DFT results

| Compound | Symmetry | Functional | Maximum Pourbaix decomposition energy per Mo atom at pH 0 from −0.2 to 0.2 V [eV] |
|---|---|---|---|
| Mo$_6$HgSe$_2$S$_6$ | #148 | derived from a Pourbaix diagram (r²SCAN, with tabulated energies of ions and oxides) | 0.69 |
| Mo$_3$Se$_3$S | #148 | derived from a Pourbaix diagram (r²SCAN+rVV10, with tabulated energies of ions and oxides) | 0.69 |
| Chevrel-phase Mo$_6$TlSe$_8$ | - | derived from a Pourbaix diagram (r²SCAN, with tabulated energies of ions and oxides) | 0.65 |